First-principles data

baddeleyite-type niobium oxynitride; HSE06; calculated bandgap 2.82 eV; vs experiment: NbON (P21/c): band gap 2.1 eV (film)
rhombohedral In3S3Se (R3m, #160); r2SCAN+rVV10, from the optical spectrum; plasma frequency of the conduction electrons 3.42 eV
tetragonal Ge2NdZn2 (I4/mmm, #139), (116) surface; r2SCAN; work function Φ 3.93 eV
AcHO (Pnma); r2SCAN; κ_ph,a (300 K, r2SCAN BTE) 6.39 W m⁻¹ K⁻¹; lattice thermal cond. κ_latt ∥ b (T = 300 K, r2SCAN, Boltzmann eq.) 9.95 W m⁻¹ K⁻¹; lattice thermal conductivity along [001] at room temperature obtained by solving the BTE with r2SCAN force constants 9.03 W m⁻¹ K⁻¹; MFP below which phonons contribute 50% of κ_lat at room temperature (r²SCAN, BTE) 34.6 nm; directionally averaged lattice thermal conductivity κ_l at room temperature for a monoisotopic composition (Peierls–Boltzmann equation, r2SCAN) 8.46 W m⁻¹ K⁻¹; fractional four-phonon contribution to the inverse lifetime of heat-carrying phonons at room temperature from Boltzmann transport theory at the r2SCAN level 6.5 %
monoclinic RhSeSi (P2_1/c, #14); r2SCAN+rVV10; formation energy -0.67 eV per atom
tetragonal AlFeN2 (P-4m2, #115); r2SCAN, at 300 K with vibrations; r2SCAN volume at room temperature including vibrational effects 10.83 Å^3/atom
monoclinic YDS (C2/m, #12), temperature: 300; Boltzmann equation in PET-MAD, on a structure that the potential relaxed and DFT didn't; MLIP-BTE ⟨κ_lat⟩ at room temperature 8.57 W m⁻¹ K⁻¹; MLIP-BTE lattice thermal conductivity κ_L in the best-conducting direction at room temperature 11.15 W m⁻¹ K⁻¹; LTC in the most thermally resistive direction at room temperature from the phonon Boltzmann equation with MLIP force constants 6.55 W m⁻¹ K⁻¹; anisotropy factor κ_lat(max)/κ_lat(min) at room temperature from the BTE with MLIP force constants 1.70; average isotopically pure lattice thermal conductivity at room temperature (BTE, machine-learning potential) 8.59 W m⁻¹ K⁻¹; MLIP-BTE average phonon linewidth normalized by frequency at room temperature 1.74 %
trigonal Al3Au2 (P-3m1, #164), (12-32) surface; r2SCAN+rVV10; work function Φ 4.44 eV
rhombohedral AlBr3H3N (R3m, #160), element: N, hole: whole; r2SCAN; energy of the first peak relative to the first inflection point 0.6 eV
triclinic As2CoFe2P4 (P-1, #2), gap: HSE06; r2SCAN with the gap of HSE06, with independent particles; thickness needed to block 193 nm light to OD 3 32 nm; thin-film refractive index (n) at λ = 193 nm 2.31; imaginary refractive index k of the film at 193 nm 3.15
In3SnO6 (R-3); r2SCAN; K_0 53 GPa
orthorhombic Sb2Zn (Pna2_1, #33), (201) surface; r2SCAN+rVV10; specific surface energy 0.58 J/m2